Computed values

With PBEsol, we obtain for SnPbGe4S2Te4 (Cm) (+3% biaxial strain in the (001) plane) a volume of 27 Å³/atom.
With r2SCAN, we obtain for Ba3PCl3 (No. 221) a hole mass (harmonic mean over directions) of 0.404 m_e.
Calculations on chalcopyrite copper gallium sulfide (No. 122) (+0.75% (001) biaxial strain) with PBEsol yield a volume of 18 Å³/atom. As measured, unstrained CuGaS2 (I-42d) has a volume of 18.75 Å³/atom (diffraction).
With LDA, we obtain for half-Heusler BiCoZr (under uniaxial strain of -1% in the [110] direction) a volume of 19 Å³/atom.
With r2SCAN, we obtain for NiCo5Ir2Ge4 (No. 42) (remark: doubtful) a formation energy of 0.0 eV/atom.
Calculations on Mg3Ge2CN6 (C2/m) with PBEsol (remark: doubtful: it relaxed to a cell whose proportions differ from the given one's by over 8%) yield a formation energy of -0.2 eV/atom.
With r2SCAN, we obtain for tantalum phosphide (No. 109) (+1.6% (001) biaxial strain) a lattice constant a of 3.375 Å, a lattice constant c of 11.25 Å, a density of 10.98 g/cm³, a mean distance to the nearest neighbour of 2.532 Å, a shortest distance from P to its first shell of neighbours of 2.532 Å and a longest distance from P to its first shell of neighbours of 2.560 Å. Measurements on unstrained TaP (I41md) find a density of 11.143 g/cm³ (X-ray). Measurements on unstrained TaP (body-centered tetragonal, I41md) find a = 3.318, c = 11.347 Å.
Calculations on L12 Co3Cr with PBEsol (remark: doubtful: the cells may be in different spin or electronic states, so their differences needn't come from the stated change) yield a magnetic moment of 0.1 μB/atom.
Calculations on Ni2TaSi2 (No. 139) with HSE06 (remark: without LO-TO splitting) yield a highest zone-center phonon of 564 cm-1.
With r2SCAN, we obtain for ScGaN2 (P3m1) (-3% uniaxial strain along [1-100]) a lowest optical phonon at the zone centre (negative if imaginary) of 142.9 cm⁻¹.
With HSE12s, we obtain for TiHfGe (No. 46) a bulk modulus of 145 GPa.
With PBEsol, we obtain for SrTiPt2In (I-4m2) a lowest optical phonon at the zone centre (negative if imaginary) of 74.14 cm⁻¹.